{"compound": "YPt2Al", "space_group": "R-3m", "method": "PET-MAD-S 1.6 (machine-learned potential)", "volume per atom [Å³/atom]": 19.1}
{"compound": "Sc2HfN3", "space_group": "I4/mmm, No. 139", "method": "DFT (PBEsol)", "calculated bandgap energy [eV]": 0.00}
{"compound": "Ba4Cu2Sb3P", "space_group": "Cm", "method": "AM05", "calculated bandgap energy [eV]": 0.00}
{"compound": "KSbO2", "space_group": "C2/c", "method": "hybrid DFT (HSE06)", "calculated bandgap energy [eV]": 2.91}
{"compound": "K2CaCd2Te4", "space_group": "C2/m, No. 12", "method": "DFT (PBEsol)", "remark": "doubtful", "average ε∞": 6.361, "long-wavelength index of refraction (isotropic average)": 2.522}
{"compound": "BaAs2B2O7", "space_group": "R32, No. 155", "method": "HSE06+BSE", "electron–hole binding energy of the lowest direct excitonic state [eV]": 0.950, "E_opt (first bright exciton) [eV]": 4.453, "index of refraction at 589 nm (excitons included)": 1.954}
{"compound": "chalcostibite CuSbS2", "space_group": "Pnma, No. 62", "system": "+1.5% uniaxial strain along [100]", "method": "DFT (r2SCAN)", "remark": "without LO-TO splitting", "ω_max(Γ) [1/cm]": 338, "expt.": "CuSbS2 (orthorhombic chalcostibite, Pnma): highest zone-centre phonon = 332 cm⁻¹ (film, Raman spectroscopy)"}
{"compound": "ordered Sn0.25Ge0.75O", "space_group": "P1, No. 1", "method": "r2SCAN+rVV10", "maximum zone-centre vibrational frequency of the computational cell [1/cm]": 595.7, "enthalpy of mixing ΔH_mix from the Pca21 end members GeO and SnO [meV per atom]": -8.832}